Calculated properties

1. L12 FePd<sub>3</sub> (space group No. 221), -0.8% uniaxial strain along [110]: DFT-r2SCAN net magnetization 1.11 μ_B/atom [expt.: unstrained FePd3 (Pm-3m): saturation moment per atom = 1.1 μB (magnetic induction)]